Calculated properties

DFT (r2SCAN) run on ZnCrSi4O10 (No. 130) finished: formation energy per atom = -2.66 eV per atom
PET-MAD-S 1.6+D3(BJ) (machine-learned potential) run on K2Na3Br5 (C2/m) (remark: without LO-TO splitting) finished: highest-frequency Γ mode without LO–TO splitting = 209 cm-1
DFT (r2SCAN) run on Cs3InF6 (Fm-3m) finished: formation energy per atom = -2.97 eV per atom
WC run on CaHfCl6 (No. 148) (remark: doubtful: it includes the strain energy of another functional's geometry) finished: formation energy per atom = -2.08 eV per atom
DFT (LDA) run on SbNiF6 (No. 148), under 3 GPa finished: net magnetic moment μ = 0.20 Bohr magnetons per atom
DFT-PBEsol run on Rh3PtAl4 (No. 166) finished: formation energy per atom = -1.01 eV per atom
PET-OMAD-S (machine-learned potential) run on HfSi5N8 (No. 82) finished: formation energy per atom = -1.14 eV per atom
hybrid DFT (HSE06) run on InSbSe2 (No. 12) finished: formation energy per atom = -0.41 eV per atom
HSE06+D3 run on C10H3Br2Cl2IN2 (No. 1), under 2 GPa finished: cell volume per atom = 14.9 Å³ per atom; vs experiment: C10H3Br2Cl2IN2 (P1) at ambient pressure: volume = 16.71 Å³/atom (110 K, diffraction)
DFT (r2SCAN) run on YNi2Zn (No. 51) finished: unit-cell parameter a = 4.918 Å, b lattice parameter = 3.932 Å, c-axis length = 6.579 Å, density = 7.092 g/cm³, mean nearest-neighbour (NN) spacing = 2.509 Å, shortest bond length from Ni to its first coordination sphere = 2.441 Å
hybrid DFT (HSE06) run on Y2Co4Si3P (P4mm), no spin finished: mean density of states in a window of roughly ±0.2 eV centred on EF = 0.237 states/eV per atom
DFT-PBEsol run on LaPdCuZn (No. 160) finished: compression modulus = 83 GPa
r²SCAN+rVV10 run on HfPtVS6 (No. 149), in the HfZrVS6 lattice finished: net magnetic moment μ = 0.11 Bohr magnetons per atom
WC run on Li2LaSi2 (No. 123) finished: mean density of states in a window of roughly ±0.2 eV centred on EF = 0.550 states/eV per atom
r²SCAN+SOC run on NiPtAg4Cu10 (Pm), +3% uniaxial strain along [001] finished: mean density of states in a window of roughly ±0.4 eV centred on EF = 0.378 states/eV per atom
DFT (LDA) run on Ca2SF2 (No. 164) finished: computed direct gap Eg,dir = 3.435 eV
r²SCAN+SOC run on PtTe (No. 194) finished: mean density of states in a window of roughly ±0.2 eV centred on EF = 0.543 states/eV per atom
PET-MAD-S 1.6 (machine-learned potential) run on AlBSb2 (R3m) finished: cell volume per atom = 23.6 Å³ per atom
DFT-PBEsol run on YTaN2O (No. 99) (remark: doubtful: it relaxed to a cell whose proportions differ from the given one's by over 8%) finished: me* = 0.22 m_0
DFT-PBEsol run on MnNi5Ag6 (No. 71) finished: net magnetic moment μ = 0.45 Bohr magnetons per atom
DFT-PBEsol run on ScHfTaO6 (No. 163), -1.5% (0001) biaxial strain finished: energy difference ΔE with respect to the unstrained lattice = 6.871 meV per atom, mean in-plane stress (negative in compression) = -6.029 GPa
DFT (r2SCAN) run on CdV2Se4 (No. 12), in the MgV2Se4 lattice finished: mean nearest-neighbour (NN) spacing = 2.516 Å, mean distance d_avg of the 6 nearest atoms from the Cd site = 2.746 Å
DFT-PBEsol run on GdCuIn (P-62m) finished: mean density of states in a window of roughly ±0.2 eV centred on EF = 0.547 states/eV per atom, spin polarization near EF = -5.88 %, maximum spin magnetic moment on a single atom = 6.829 μB
PET-OMAD-S (machine-learned potential) run on RuPtP (F-43m), -1% biaxial strain in the (110) plane finished: energy difference ΔE with respect to the unstrained lattice = 2.914 meV per atom, mean in-plane stress (negative in compression) = -3.366 GPa